Computed values

Formula & Symmetry & Case & Theory & Remark & Computed bandgap energy [eV] & measured \\
\hline
ScBN₂ & Pmn2₁ & - & GW (G0W0@PBE) & - & 1.80 & - \\
FeTi₂S₄ & C2/m & - & vdW-DF-C09 & - & 0.00 & - \\
Mo₃InSe₃ & P6₃/m & - & DFT-HSE06 & - & 0.00 & band gap 0 eV (a metal, no gap) \\
HfSSe & P3m1 & isolated sheet, number of layers: 2 & HSE06@PBE & - & 1.44 & - \\
MgO & - & - & LDA (VWN) & - & 4.38 & band gap 7.8 eV (magnesia) \\
BaSrZrSnO₆ & I-4 & - & DFT-PBEsol & - & 4.04 & - \\
C & R-3m & sheet, 2 layers & revTPSS & - & 0.00 & C (graphene, P6/mmm): band gap 0.26 eV (film, epitaxial monolayer on SiC, substrate-induced gap) \\
FeCo₂O₄ spinel & - & - & RPBE & - & 0.00 & - \\
Cs₂ZrF₆ & P-3m1 & - & PW91 & - & 6.83 & - \\
TiSnS₂Te₂ & - & isolated sheet & PW91 & - & 0.00 & - \\
ZrTiO₄ & Pmn2₁ & - & DFT-r2SCAN & - & 3.81 & ZrTiO4 (alloy, Pbcn): band gap 3.65 eV (diffuse reflectance at room temperature) \\
HfTiS2Se2 & P2/m & - & DFT-PBE & - & 0.00 & - \\
cubic K₃Sb & - & (1 1 0)-oriented surface, film thickness 17.4 Å & DFT-HSE06 & doubtful: the cells may differ in a second way, such as a distortion that only some of them made, so their differences needn't come from the stated change & 1.02 & K3Sb (cubic, Fm-3m): band gap 1.4 eV (p-type) \\
Sn₅S₇Se₃ & - & isolated sheet & HSE03 & - & 1.57 & - \\
WMo₃TeS₄Se₃ & Pm & - & LAK & - & 0.99 & - \\
Y₂InGaAl₂N₆ & P1 & - & DFT (LDA) & - & 2.26 & - \\
cubic SrF₂ & - & (1 1 0)-oriented surface, film thickness 4.1 Å & DFT-PBEsol & - & 5.95 & - \\
HfTi₂N₃ & P-3m1 & - & r²SCAN+SOC & - & 0.00 & - \\
alpha-SnO & P4/nmm & isolated sheet, 1 monolayer & r²SCAN+D3(BJ) & - & 3.38 & SnO (P4/nmm): optical gap 4.2 eV (nanostructure, 1 layer, electron energy-loss onset) \\
CuInTe2 & I-42d & (110) surface, 8.7 Å film & DFT (LDA) & - & 0.75 & bulk CuInTe2 (chalcopyrite, I-42d): band gap 0.95 eV (298 K) \\
Ge₄Se₃Te & Cmc2₁ & isolated sheet, 1 monolayer & HSE06@PBE & - & 1.32 & - \\
SnSO₄ & Pnma & isolated sheet, number of layers: 2 & HSE06@PBE & - & 5.03 & - \\
Na₄ZnCdS₄ & I222 & (0 0 1)-oriented surface, film thickness 5.4 Å & HSE06@PBE & - & 3.19 & - \\
NaGaSe₂ & I4/mcm & (1 0 1)-oriented surface, film thickness 9.9 Å & PBE0@PBE & - & 3.50 & - \\
4H-Ag & P63/mmc & (0001) surface, 16.9 Å film & WC & - & 0.00 & bulk Ag (Fm-3m): band gap 0 eV (a metal, no gap) \\
MgZn₃Cd₆In₆ & P1 & - & DFT-PBEsol & - & 0.00 & - \\
zinc-blende SiGe & - & - & MS2 & - & 0.95 & Si0.5Ge0.5 (alloy, amorphous): optical gap 1.45 eV (film, hydrogenated a-Si,Ge:H, about 50 at.% Ge, glow discharge, Tauc plot) \\
RuCoSi₂ & - & (100)-oriented film, ~9 Å thick & DFT-r2SCAN & - & 0.00 & - \\
GaAlO₃ & R-3 & - & DFT-HSE06 & - & 6.26 & GaAlO3 (alloy, R-3c): band gap 6.45 eV (film, XPS energy-loss onset) \\
GaP & - & - & PBE+D3(BJ) & - & 1.59 & band gap 2.25 eV (zincblende, indirect) \\
Ga₃AlPAs₃ & Cm & (0 1 0)-oriented surface, film thickness 9.9 Å & HSE06@PBE & - & 1.45 & - \\
Si4GeC3 & P3m1 & - & DFT-PBEsol & - & 0.00 & - \\